DFT results

* YNiSi3 in Cmmm: DFT-r2SCAN atomic volume 16.2 Å3/atom; vs expt.: YNiSi3 (Amm2): volume = 16.59 Å³/atom (diffraction)
* Cs2BiSbO4 in C2: r²SCAN+rVV10 atomic volume 23.2 Å3/atom